zinc-blende CdS in F-43m by PET-OMat-S (machine-learned potential) -> volume 26.1 Å³/atom; vs experiment: volume = 24.81 Å³/atom (diffraction)